Computed values

Compound	Method	Calculated least direct gap [eV]	expt.
half-Heusler IrZrSb	HSE06	2.45	smallest direct gap 1.9 eV (powder, diffuse reflectance)